Cd5SeTe4 (space group I-4) by DFT (LDA) → V/N 31 Å³ per atom
GaNiScLu (space group No. 139) by DFT-PBEsol → V/N 18 Å³ per atom
InBN₂ (space group No. 122) by DFT-PBEsol → V/N 10 Å³ per atom
TaZrHfSe₆ (space group No. 146) by r2SCAN+D3(BJ) → V/N 24 Å³ per atom
RhCo₇ (space group No. 44) by DFT-PBEsol → V/N 11 Å³ per atom
ZnMgSiO₄ (space group No. 10) by DFT (r2SCAN) → V/N 9 Å³ per atom
ZnCo₃ (space group No. 166) by SevenNet-l3i5 (machine-learned potential) → V/N 12 Å³ per atom
Co₂Mo₄Nb₅Ti (space group No. 107) by DFT-PBEsol → V/N 15 Å³ per atom
GaZnTiZr (space group No. 22) by DFT (r2SCAN) → V/N 17 Å³ per atom
Bi₃Sc₆SbTe₂ (space group No. 5) by DFT (r2SCAN) → V/N 26 Å³ per atom
BiInTe₂ (space group No. 160) by DFT (r2SCAN) → V/N 36 Å³ per atom
tetragonal BaTiO3 (space group P4mm) by optB88-vdW → V/N 13 Å³ per atom; vs expt.: volume 12.81 Å³/atom (298 K, diffraction)
LaAuZn2In (space group I-4m2) by SevenNet-l3i5 (machine-learned potential) → V/N 22 Å³ per atom
Sc₃Si (space group No. 62) by MACE-MPA-0 (machine-learned potential) → V/N 22 Å³ per atom
PtNbS₃Te (space group No. 6) by BEEF-vdW → V/N 22 Å³ per atom
VNb₃ (space group No. 225) by DFT (r2SCAN) → V/N 17 Å³ per atom